Simulation summary

crystal	space group	case	theory	remark	result	expt.
Pb2CGe	R3m, no. 160	-	PET-MAD-S 1.6 (machine-learned potential)	-	minimum optical phonon frequency ω_min at the Γ point (imaginary modes negative) 42.62 1/cm	-
GeSSe	-	2D sheet	HSE06@PBE	doubtful	ionisation energy 5.96 eV	-
tetragonal PbTiO3	-	+1.6% uniaxial strain parallel to [110]	DFT (PBEsol)	doubtful	average electron effective mass 0.78 m0	-
In4Ga4SSe7	Pm, no. 6	-2.4% uniaxial strain parallel to [010]	HSE06@PBE	-	computed electronic band gap 1.40 eV	-
LiV2O4	Fd-3m	-4.5% uniaxial strain along [001], other dimensions held	SCAN	-	magnetization M 0.43 μB/atom	-
TaNbO5	Pm, no. 6	-	GW (G0W0@PBE)	-	computed minimum vertical band gap 3.649 eV	-
ordered Sc0.75Al0.25N	P-6m2, no. 187	-	MACE-MPA-0 (machine-learned potential)	-	volume per atom 12.6 A^3/atom	-
Bi2FeInO6	R3, no. 146	-	MACE-MPA-0 (machine-learned potential)	-	volume per atom 14.1 A^3/atom	-
fcc Pt	-	-	EAM (force field)	-	volume per atom 15.1 A^3/atom	volume 15.08 Å³/atom (diffraction)
ScFeCl6	-	2D sheet, under an in-plane biaxial strain of -1%	rSCAN	-	largest single-site spin moment (m_max) 3.950 Bohr magnetons	-
TaPBr	P-3m1, no. 164	-	PBE+D3(BJ)	-	unit-cell edge length a 3.266 Å; c 24.62 Å; mass density 8.520 g/cm³; avg. NN distance rNN 2.570 Å	-
ZrSSe	P3m1, no. 156	-	rev-vdW-DF2	-	volume per atom 24.0 A^3/atom	-